{"formula": "Cu2CoSiSe4", "sg": "Fmm2, orthorhombic", "xc": "PBEsol", "net magnetic moment [μB/atom]": 0.0}
{"formula": "Ni2AuIn", "sg": "P4/mmm", "case": "on the lattice of Pd2AuIn", "xc": "AM05", "net magnetic moment [μB/atom]": 0.0}
{"formula": "CaFeMnGe2", "sg": "I-4m2", "xc": "LDA", "net magnetic moment [μB/atom]": 0.6}
{"formula": "NiPt5Fe2", "sg": "I4/mmm", "case": "-1.2% biaxial strain in the (001) plane", "xc": "r2SCAN+rVV10", "net magnetic moment [μB/atom]": 1.2}
{"formula": "FePtNi", "sg": "I4mm, tetragonal", "case": "(110) biaxial strain, ε = +1.6%", "xc": "AM05", "net magnetic moment [μB/atom]": 1.3}
{"formula": "Tl2VF6", "sg": "Fm-3m, cubic", "case": "-0.8% strain applied along the [111] axis", "xc": "r²SCAN", "net magnetic moment [μB/atom]": 0.1}
{"formula": "TiFe2Co2Au", "sg": "Imm2, orthorhombic", "xc": "r²SCAN", "remark": "doubtful", "net magnetic moment [μB/atom]": 1.2}
{"formula": "quaternary Heusler MnCoNiSn", "sg": "F-43m, cubic", "xc": "PBEsol", "net magnetic moment [μB/atom]": 1.2, "measured": "saturation moment per atom 1.2 μB (5 K, magnetisation isotherm to 50 kOe)"}